{"compound": "rock-salt LiI", "method": "HSE06", "elastic constant C33 [GPa]": 33.4, "elastic constant C44 [GPa]": 15.1, "elastic constant C66 [GPa]": 15.1, "measured": "C44 13.5 GPa (rock salt, single crystal)"}
{"compound": "Tl3AsSe3", "space_group": "R3m", "method": "BLYP", "remark": "it relaxed far from the starting structure", "elastic constant C33 [GPa]": 2.1, "elastic constant C44 [GPa]": 0.6, "elastic constant C66 [GPa]": 1.8, "measured": "C33 37.2 GPa (acoustic velocity), C44 8.15 GPa (acoustic velocity)"}
{"compound": "cubic Lu₂O₃", "method": "revPBE", "elastic constant C33 [GPa]": 219, "elastic constant C44 [GPa]": 73.8, "elastic constant C66 [GPa]": 73.8}
{"compound": "γ-Ge₃N₄", "method": "r2SCAN0", "elastic constant C33 [GPa]": 453, "elastic constant C44 [GPa]": 266, "elastic constant C66 [GPa]": 266}
{"compound": "EuMnO3", "space_group": "Pnma", "method": "PBEsol", "elastic constant C33 [GPa]": 269, "elastic constant C44 [GPa]": 90.8, "elastic constant C66 [GPa]": 93.7}
{"compound": "cubic BaF₂", "space_group": "Fm3̄m", "method": "B3LYP", "elastic constant C33 [GPa]": 89.3, "elastic constant C44 [GPa]": 24.7, "elastic constant C66 [GPa]": 24.7, "measured": "C44 25.7 GPa (C1, single crystal, 300 K)"}
{"compound": "tongbaite (Cr₃C₂)", "method": "vdW-DF3-opt2", "elastic constant C33 [GPa]": 517, "elastic constant C44 [GPa]": 238, "elastic constant C66 [GPa]": 250}
{"compound": "rock-salt PbSe", "method": "LAK", "elastic constant C33 [GPa]": 106, "elastic constant C44 [GPa]": 18.6, "elastic constant C66 [GPa]": 18.6, "measured": "C44 15.53 GPa (cubic, single crystal, 298 K)"}
{"compound": "RhSb3", "space_group": "Im-3", "method": "RPBE", "elastic constant C33 [GPa]": 161, "elastic constant C44 [GPa]": 44.1, "elastic constant C66 [GPa]": 44.1}
{"compound": "YbTe", "space_group": "Fm3̄m", "method": "optB86b-vdW", "elastic constant C33 [GPa]": 118, "elastic constant C44 [GPa]": 19.6, "elastic constant C66 [GPa]": 19.6}
{"compound": "beta-AlNi", "method": "LAK", "elastic constant C33 [GPa]": 215, "elastic constant C44 [GPa]": 131, "elastic constant C66 [GPa]": 131, "measured": "C44 116.8 GPa (single crystal)"}
{"compound": "gamma-CuI", "space_group": "F4̄3m", "method": "revTPSS", "elastic constant C33 [GPa]": 54.4, "elastic constant C44 [GPa]": 21.1, "elastic constant C66 [GPa]": 21.1, "measured": "C44 18.2 GPa (sphalerite)"}
{"compound": "rock-salt CaSe", "space_group": "Fm3̄m", "method": "optB86b-vdW", "elastic constant C33 [GPa]": 120, "elastic constant C44 [GPa]": 27.6, "elastic constant C66 [GPa]": 27.6}
{"compound": "Mn₃O₄", "space_group": "I4₁/amd", "method": "PBE+U", "elastic constant C33 [GPa]": 137, "elastic constant C44 [GPa]": 50.0, "elastic constant C66 [GPa]": 25.1}
{"compound": "rutile CoF₂", "method": "PBE+U", "elastic constant C33 [GPa]": 182, "elastic constant C44 [GPa]": 35.0, "elastic constant C66 [GPa]": 77.2}
{"compound": "spinel V₂FeO₄", "method": "r2SCANh", "elastic constant C33 [GPa]": 299, "elastic constant C44 [GPa]": 77.4, "elastic constant C66 [GPa]": 77.4}
{"compound": "AlTi₂N MAX phase", "method": "revPBE", "elastic constant C33 [GPa]": 279, "elastic constant C44 [GPa]": 122, "elastic constant C66 [GPa]": 118}
{"compound": "wurtzite ZnO", "method": "vdW-DF-cx", "elastic constant C33 [GPa]": 210, "elastic constant C44 [GPa]": 34.5, "elastic constant C66 [GPa]": 37.6, "measured": "C33 210.9 GPa (single crystal), C44 42.5 GPa (hexagonal, single crystal, 293 K), C66 44 GPa (hexagonal, single crystal)"}
{"compound": "Ca(OH)2", "space_group": "P-3m1", "method": "revPBE", "elastic constant C33 [GPa]": 5.3, "elastic constant C44 [GPa]": 4.2, "elastic constant C66 [GPa]": 29.5, "measured": "C33 35.4 GPa (single crystal, Brillouin scattering), C44 12 GPa (single crystal, Brillouin scattering), C66 35 GPa (portlandite, single crystal, Brillouin spectroscopy)"}
{"compound": "B2 AlRu", "space_group": "Pm3̄m", "method": "revPBE+D3", "elastic constant C33 [GPa]": 356, "elastic constant C44 [GPa]": 147, "elastic constant C66 [GPa]": 147}
{"compound": "chalcopyrite ZnGeAs₂", "space_group": "I4̄2d", "method": "BLYP", "elastic constant C33 [GPa]": 80.8, "elastic constant C44 [GPa]": 43.7, "elastic constant C66 [GPa]": 42.5}
{"compound": "Mo2BC", "space_group": "Cmcm", "method": "rev-vdW-DF2", "elastic constant C33 [GPa]": 568, "elastic constant C44 [GPa]": 171, "elastic constant C66 [GPa]": 178}
{"compound": "SnNb₂C MAX phase", "space_group": "P6₃/mmc", "method": "r2SCAN+D4", "elastic constant C33 [GPa]": 274, "elastic constant C44 [GPa]": 109, "elastic constant C66 [GPa]": 80.6}
{"compound": "δ-MoN", "space_group": "P63mc", "method": "revPBE", "elastic constant C33 [GPa]": 703, "elastic constant C44 [GPa]": 240, "elastic constant C66 [GPa]": 170}